At the r²SCAN level, Li2CoH7 (Fmm2) shows a calculated lowest direct bandgap of 2.75 eV.
According to HSE, germanium dioxide (Pnma, No. 62) has a calculated lowest direct bandgap of 5.07 eV and a calculated density of 4.51 g cm⁻³. Experiment gives GeO2 (phase not stated) a density of 4.228 g/cm³ (298 K). Experiment gives GeO2 (rutile, P42/mnm) a band gap of 4.68 eV.
According to GGA-PBE, Sr2YTaO6 (I4/m) has a calculated lowest direct bandgap of 3.93 eV. Measurements on Sr2YTaO6 (P21/c) find a band gap of 4.7 eV (powder, diffuse reflectance).
At the HSE level, CsBe2F5 (P321) shows a calculated lowest direct bandgap of 9.13 eV, a calculated density of 3.03 g cm⁻³ and an energy relative to the most stable decomposition products of -15 meV/atom.
According to HSE, Cs3SbTe4 (I-43m) has a calculated lowest direct bandgap of 1.64 eV.
At the HSEsol level, the potassium magnesium aluminum telluride KMg₂AlTe₄ (P3₁21, No. 152) shows a calculated lowest direct bandgap of 3.01 eV, a calculated fundamental gap including spin–orbit effects of 2.77 eV, a calculated density of 3.82 g cm⁻³ and an energy relative to the most stable decomposition products of 38 meV/atom.
At the HSE level, Al₂O₁₃Si₅ (C2, No. 5) shows a calculated lowest direct bandgap of 6.15 eV.
According to HSE, I₃Lu₂N₂Y (C2/m, No. 12) has a calculated lowest direct bandgap of 2.28 eV.
At the r²SCAN level, CoCuLaO₅Sr (P4mm, No. 99) shows a calculated lowest direct bandgap of 0.43 eV.
According to HSE, Br₅Hg₂I₃K₄ (P1, No. 1) has a calculated lowest direct bandgap of 3.23 eV.
At the r²SCAN level, lanthanum oxytelluride (I4/mmm, No. 139) (without spin polarization) shows a calculated lowest direct bandgap of 2.58 eV.
According to r2SCAN+D4, C2S2Cl4 (P21/c) has a calculated lowest direct bandgap of 3.19 eV.
According to r2SCAN+U, CuNiO₅S (P1̄, No. 2) has a calculated lowest direct bandgap of 1.24 eV.
According to HSE, NaLiMn2Cl6 (Pmn21) has a calculated lowest direct bandgap of 5.66 eV.
According to HSE, the cesium niobium sulfide CsNbS₃ (P6₃mc, No. 186) has a calculated lowest direct bandgap of 1.14 eV.
At the r²SCAN level, Na4Fe2O5 (C2/m) shows a calculated lowest direct bandgap of 2.43 eV.